Computed values

GGA-PBE run on ZrPtS2Se2, isolated sheet (remark: doubtful) finished: EA = 5.1 eV
GGA-PBE run on Ti2CN (R-3m), -1.2% uniaxial strain along [1-100] finished: electronic density of states near the Fermi level (within about 0.2 eV) = 0.334 states/eV per atom, mean carrier speed at the Fermi energy = 5.925 10⁵ m/s, elastic strain energy = 2.108 meV atom⁻¹, σ (uniaxial, tension positive) = -5.625 GPa
r²SCAN run on hcp Y (P6_3/mmc, No. 194) finished: V/N = 33 Å³ per atom; vs experiment: volume 33.79 Å³/atom (diffraction)
GGA-PBEsol run on hexagonal Co2AgCu (P-6m2, No. 187) finished: bare in-plane plasma frequency ωp,ab = 6.676 eV, free-carrier plasma energy in the c direction = 5.612 eV, mean ρ0 × λ over crystal directions = 7.118 10⁻¹⁶ Ω m², ab-plane ρ × λ = 5.954 10⁻¹⁶ Ω m², ρ0λ along c = 11.69 10⁻¹⁶ Ω m², ν_VRH = 0.331